First-principles data

C5 Si4 Sn1 [R3m, #160] / PET-MAD-S 1.6+D3(BJ) (machine-learned potential) (remark: without LO-TO splitting) / highest zone-center phonon: 944 cm-1
Ce2 Cl2 Mn1 N2 [I4/mmm, #139] / MACE-MPA-0 (machine-learned potential) (remark: without LO-TO splitting) / highest zone-center phonon: 639 cm-1
CuAu-I ordered InGaAs2, [110] axis strained uniaxially by +3% / PET-MAD-S 1.6 (machine-learned potential) (remark: without LO-TO splitting) / highest zone-center phonon: 236 cm-1
Pb4 S2 Se1 Te1 [Pm, #6] / DFT (LDA) (remark: without LO-TO splitting) / highest zone-center phonon: 219 cm-1
As1 Ga5 N1 P3 [Imm2, #44] / GFN1-xTB (tight binding) (remark: without LO-TO splitting) / highest zone-center phonon: 379 cm-1
Mn1 O6 Sn1 Ti2 [R3, #146] / PET-OMat-S (machine-learned potential) (remark: without LO-TO splitting) / highest zone-center phonon: 757 cm-1
In3AlBi4 [P3m1] / MACE-MPA-0+D3(BJ) (machine-learned potential) (remark: without LO-TO splitting) / highest zone-center phonon: 243 cm-1
N1 V1 [P63/mmc, #194], biaxially strained by -3% in the (0001) plane, cell otherwise fixed / DFT-r2SCAN (remark: without LO-TO splitting) / highest zone-center phonon: 656 cm-1
Ag1 O8 Ta3 [Pmmn, #59] / SevenNet-l3i5 (machine-learned potential) (remark: without LO-TO splitting) / highest zone-center phonon: 962 cm-1
VWN [P4/nmm] / PET-OMAD-S (machine-learned potential) (remark: without LO-TO splitting) / highest zone-center phonon: 575 cm-1
alpha-BeBr2 / PBE+D3(BJ) (remark: without LO-TO splitting) / highest zone-center phonon: 593 cm-1 [experiment: highest zone-centre phonon 585 cm⁻¹ (powder, Raman spectroscopy)]
lithium-intercalated graphite (LiC6) / PET-OMAD-S (machine-learned potential) (remark: without LO-TO splitting) / highest zone-center phonon: 1399 cm-1 [experiment: highest zone-centre phonon 1595 cm⁻¹ (Raman)]
Co1 Cu1 Ni2 [P-6m2, #187] / PET-OMat-S (machine-learned potential) (remark: without LO-TO splitting) / highest zone-center phonon: 292 cm-1
LuTaO4 [P-4m2] / DFT (LDA) (remark: without LO-TO splitting) / highest zone-center phonon: 691 cm-1
C1 N1 Nb1 Zr1 [P4/mmm, #123], +2.4% biaxial strain parallel to (001) / PET-OMat-S (machine-learned potential) (remark: without LO-TO splitting) / highest zone-center phonon: 583 cm-1
Cd1 Ni2 O4 Zn1 [Cm, #8] / MACE-MPA-0 (machine-learned potential) (remark: not the ground state; doubtful: it relaxed to a cell whose proportions differ from the given one's by over 8%; without LO-TO splitting) / highest zone-center phonon: 539 cm-1